[rVV10] GeScSb3S7 [P3m1], uniaxially strained by -2% along [0001]: unit-cell edge length a = 3.921 Å, c-axis lattice parameter = 21.13 Å, ρ = 4.175 g cm⁻³, average distance from each atom to its closest neighbor = 2.682 Å, minimum first-shell distance around S = 2.535 Å, longest S–neighbour distance in the first coordination sphere = 2.976 Å
[PBEsol] Ni2MnGa [Fm-3m], (111) biaxial strain, ε = +1.5%: unit-cell edge length a = 5.754 Å, ρ = 8.442 g cm⁻³, average distance from each atom to its closest neighbor = 2.452 Å, minimum first-shell distance around Ga = 2.451 Å, longest Ga–neighbour distance in the first coordination sphere = 2.505 Å, perpendicular strain ε⊥ along the (111) normal = -0.770 % [measured: unstrained Ni2MnGa (L21, Fm-3m): density 8.13 g/cm³ (powder, X-ray density from cell 5.825 A, X-ray diffraction); unstrained Ni2MnGa (austenite, Fm-3m): a = 5.78 Å]
[LDA] CdSn3S2Se2 [R-3m], -1% biaxial strain in the (0001) plane: unit-cell edge length a = 4.006 Å, c-axis lattice parameter = 39.78 Å, ρ = 6.222 g cm⁻³, average distance from each atom to its closest neighbor = 2.823 Å, minimum first-shell distance around Sn = 2.841 Å, longest Sn–neighbour distance in the first coordination sphere = 2.919 Å
[PBE+U] Li2Fe2SeO6 [C2/m]: unit-cell edge length a = 5.265 Å, unit-cell parameter b = 9.095 Å, c-axis lattice parameter = 5.229 Å, cell angle beta (conventional cell) = 108.8 degrees
[PBEsol] CdMnTe2 [Cm], uniaxially strained by +1.5% along [100]: unit-cell edge length a = 7.789 Å, unit-cell parameter b = 4.472 Å, c-axis lattice parameter = 7.723 Å, ρ = 5.555 g cm⁻³, average distance from each atom to its closest neighbor = 2.702 Å, minimum first-shell distance around Mn = 2.671 Å
[rev-vdW-DF2] CrBr2 [P-1]: unit-cell edge length a = 3.584 Å, unit-cell parameter b = 3.937 Å, c-axis lattice parameter = 6.213 Å, ρ = 4.485 g cm⁻³, average distance from each atom to its closest neighbor = 2.520 Å [measured: CrBr2 (monoclinic, C2/m): density 4.236 g/cm³ (298 K)]
[PBEsol] Ta4Ti3C7 [Cm], (001) biaxial strain, ε = -3%: unit-cell edge length a = 13.11 Å, unit-cell parameter b = 3.014 Å, c-axis lattice parameter = 7.698 Å, ρ = 11.15 g cm⁻³, average distance from each atom to its closest neighbor = 2.114 Å, minimum first-shell distance around C = 2.080 Å
[PBE] In2Ga5P7 [R3m], (0001) biaxial strain, ε = -0.75%: unit-cell edge length a = 3.953 Å, c-axis lattice parameter = 68.76 Å, ρ = 4.257 g cm⁻³, average distance from each atom to its closest neighbor = 2.400 Å, minimum first-shell distance around Ga = 2.371 Å, longest Ga–neighbour distance in the first coordination sphere = 2.410 Å
[PBEsol] PtSeTe [P3m1]: unit-cell edge length a = 3.915 Å, c-axis lattice parameter = 4.934 Å, ρ = 10.18 g cm⁻³, average distance from each atom to its closest neighbor = 2.599 Å, minimum first-shell distance around Te = 2.646 Å, longest Te–neighbour distance in the first coordination sphere = 2.646 Å
[r2SCAN+D3(BJ)] Sn2ZnO3 [P4/nmm]: unit-cell edge length a = 3.870 Å, c-axis lattice parameter = 13.44 Å, ρ = 5.786 g cm⁻³, average distance from each atom to its closest neighbor = 2.153 Å, minimum first-shell distance around Zn = 1.981 Å, longest Zn–neighbour distance in the first coordination sphere = 1.981 Å
[rev-vdW-DF2] Ge2Al2Te5 [P-3m1]: unit-cell edge length a = 4.100 Å, c-axis lattice parameter = 16.84 Å, ρ = 5.671 g cm⁻³, average distance from each atom to its closest neighbor = 2.854 Å
[PBE+D3(BJ)] WS2 [P63/mmc], -2% biaxial strain in the (0001) plane: unit-cell edge length a = 3.091 Å, c-axis lattice parameter = 12.22 Å, ρ = 8.144 g cm⁻³, average distance from each atom to its closest neighbor = 2.395 Å, minimum first-shell distance around S = 2.395 Å, longest S–neighbour distance in the first coordination sphere = 2.395 Å [measured: unstrained WS2 (2H, P63/mmc): density 7.732 g/cm³ (calculated from X-ray cell); unstrained WS2 (C7, P63/mmc): a = 3.15, c = 12.3 Å]
[PBEsol] MgZnAl4O8 [F-43m]: unit-cell edge length a = 8.105 Å, ρ = 4.062 g cm⁻³, average distance from each atom to its closest neighbor = 1.924 Å
[LDA] Ti2Ag [I4/mmm], uniaxially strained by +3% along [110]: unit-cell edge length a = 2.889 Å, c-axis lattice parameter = 11.60 Å, ρ = 6.991 g cm⁻³, average distance from each atom to its closest neighbor = 2.751 Å, minimum first-shell distance around Ti = 2.714 Å, strain averaged over the two transverse directions = -1.134 % [measured: unstrained Ti2Ag (MoSi2 type (C11b), I4/mmm): a = 2.96, c = 11.85 Å (converted to the accepted unit cell)]
[PBEsol] Ag2In2Sn [Cm]: unit-cell edge length a = 9.728 Å, unit-cell parameter b = 4.305 Å, c-axis lattice parameter = 6.762 Å, ρ = 8.745 g cm⁻³, average distance from each atom to its closest neighbor = 2.968 Å, cell angle beta (conventional cell) = 130.8 degrees
[PBEsol] BaPbZr2O6 [Pmm2], -1.6% uniaxial strain along [001]: unit-cell edge length a = 4.184 Å, unit-cell parameter b = 8.361 Å, c-axis lattice parameter = 4.135 Å, ρ = 7.152 g cm⁻³, average distance from each atom to its closest neighbor = 2.182 Å, minimum first-shell distance around Zr = 2.007 Å
[r2SCAN] TiSi2GeO8 [P-1], at 4 GPa: unit-cell edge length a = 4.332 Å, unit-cell parameter b = 5.118 Å, c-axis lattice parameter = 5.127 Å, ρ = 4.853 g cm⁻³, average distance from each atom to its closest neighbor = 1.786 Å, minimum first-shell distance around Si = 1.745 Å
[PBE+U] Gd2Rh3Al9 [Cmcm]: unit-cell edge length a = 13.06 Å, unit-cell parameter b = 7.639 Å, c-axis lattice parameter = 9.529 Å [measured: a = 13.054, b = 7.646, c = 9.512 Å (single crystal, 293 K, single-crystal X-ray diffraction, on the paper's own axes)]
[r2SCAN] ZrMo3N4 [P-3m1]: unit-cell edge length a = 2.901 Å, c-axis lattice parameter = 11.51 Å, ρ = 8.612 g cm⁻³, average distance from each atom to its closest neighbor = 2.184 Å, minimum first-shell distance around Mo = 2.161 Å, longest Mo–neighbour distance in the first coordination sphere = 2.199 Å
[PBEsol] Sr2HfTiO6 [P4/mmm], uniaxially strained by -1.2% along [001]: unit-cell edge length a = 5.654 Å, c-axis lattice parameter = 3.970 Å, ρ = 6.511 g cm⁻³, average distance from each atom to its closest neighbor = 2.132 Å, minimum first-shell distance around O = 1.946 Å, longest O–neighbour distance in the first coordination sphere = 2.051 Å
[PBEsol] violarite (FeNi2S4) [Fd-3m], (111) biaxial strain, ε = +0.75%: unit-cell edge length a = 9.265 Å, ρ = 5.036 g cm⁻³, average distance from each atom to its closest neighbor = 2.140 Å, minimum first-shell distance around Fe = 2.087 Å, longest Fe–neighbour distance in the first coordination sphere = 2.089 Å, perpendicular strain ε⊥ along the (111) normal = -0.817 % [measured: unstrained FeNi2S4 (violarite, inverse spinel, Fd-3m): a = 9.442 Å (298 K, powder neutron diffraction); unstrained FeNi2S4 (violarite, spinel type, Fd-3m): density 4.725 g/cm³ (298 K, X-ray diffraction)]
[r2SCAN] NaInTe2 [I4/mcm], pressurized to 0.5 GPa: unit-cell edge length a = 8.309 Å, c-axis lattice parameter = 7.214 Å, ρ = 5.241 g cm⁻³, average distance from each atom to its closest neighbor = 2.999 Å, minimum first-shell distance around Na = 3.532 Å, longest Na–neighbour distance in the first coordination sphere = 3.607 Å [measured: NaInTe2 (I4/mcm) at ambient pressure: a = 8.33 Å]
[r2SCAN+D3(BJ)] PHF2 [P212121], pressurized to 6 GPa: unit-cell edge length a = 3.910 Å, unit-cell parameter b = 5.676 Å, c-axis lattice parameter = 7.026 Å, ρ = 2.981 g cm⁻³, average distance from each atom to its closest neighbor = 1.501 Å, minimum first-shell distance around H = 1.390 Å
[PBEsol] ordered Sc0.8In0.2N [I4/mmm]: unit-cell edge length a = 3.185 Å, c-axis lattice parameter = 22.66 Å, ρ = 5.270 g cm⁻³, average distance from each atom to its closest neighbor = 2.222 Å